ordered InSe0.5S0.5 in P-6m2, #187, biaxial ε∥ = +0.8%, (0001) plane | PBE+D3 | mean atomic volume: 28.9 Å³ per atom
AlB2As3 in P-3m1, #164, pressure: 0.5 GPa | PBE+D3(BJ) | mean atomic volume: 16.0 Å³ per atom
ordered Sn0.2Si0.8 in Cm, #8, biaxial ε∥ = +1%, (010) plane | WC | mean atomic volume: 23.1 Å³ per atom
hexagonal Laves phase ScRu2, biaxial ε∥ = +2.25%, (10-10) plane | DFT-PBEsol | mean atomic volume: 16.1 Å³ per atom
RuNiSi2 in P2_1, #4 | PET-OMat-S (machine-learned potential) | mean atomic volume: 12.3 Å³ per atom
ThTc2Si2 in I4/mmm, #139, biaxial ε∥ = +0.8%, (001) plane | DFT-PBEsol | mean atomic volume: 17.4 Å³ per atom
corundum V2O3 in R-3c, at 2 GPa | SevenNet-l3i5 (machine-learned potential) (remark: doubtful: it relaxed to a cell whose proportions differ from the given one's by over 8%) | mean atomic volume: 10.6 Å³ per atom [experimental value: V2O3 (R-3c) at ambient pressure: volume = 9.91 Å³/atom (diffraction)]
wurtzite AlSb | DFT (LDA) | mean atomic volume: 28.4 Å³ per atom [experimental value: AlSb (F-43m): volume = 28.86 Å³/atom (diffraction)]
ReRu3 in P6_3/mmc, #194, biaxial ε∥ = +2.25%, (10-10) plane | DFT-PBEsol | mean atomic volume: 14.0 Å³ per atom
Ga2SeS in P-6m2 | PET-MAD-S 1.6+D3(BJ) (machine-learned potential) | mean atomic volume: 22.8 Å³ per atom
InAlNSb in R3m, #160 | MACE-MPA-0 (machine-learned potential) | mean atomic volume: 22.0 Å³ per atom
Pb2ScTaO6 in Pmm2, #25 | rev-vdW-DF2 | mean atomic volume: 13.8 Å³ per atom
MoWO5 in Amm2, #38 | DFT-PBEsol | mean atomic volume: 13.0 Å³ per atom
BaSnTi2O6 in P4/mmm | DFT-PBEsol | mean atomic volume: 12.3 Å³ per atom
KCuH3 in I4/mcm, #140, under uniaxial strain of +2.4% in the [110] direction | PBE+D3(BJ) | mean atomic volume: 11.2 Å³ per atom
IrMoO4 in Cmmm, #65, pressure: 20 GPa | DFT-PBE (remark: not the ground state) | mean atomic volume: 10.4 Å³ per atom
GeZrO4 in Cmmm, #65 | DFT-PBE | mean atomic volume: 11.5 Å³ per atom [experimental value: GeZrO4 (I41/a): volume = 10.41 Å³/atom (diffraction)]
NaAg2SbTe4 in I-42m, #121 | DFT-PBE | mean atomic volume: 36.6 Å³ per atom
SrBiFeMnO6 in R3, #146, under uniaxial strain of -4.5% in the [0001] direction | DFT-PBE | mean atomic volume: 11.8 Å³ per atom
CaTaNbO6 in F-43m, #216 | DFT-PBEsol | mean atomic volume: 13.4 Å³ per atom
SrPbTi2O6 in P4/mmm, #123, biaxial ε∥ = -1%, (001) plane | DFT-PBE | mean atomic volume: 12.2 Å³ per atom
Ge3SnZr2O9 in Cmmm, #65, pressure: 12 GPa | PET-OMat-S (machine-learned potential) | mean atomic volume: 12.9 Å³ per atom
α-SnS | rev-vdW-DF2 | mean atomic volume: 24.7 Å³ per atom [experimental value: volume = 24.19 Å³/atom (diffraction)]
Mn4Ir3RhSi4 in Pm, #6 | PET-OMat-S (machine-learned potential) | mean atomic volume: 14.0 Å³ per atom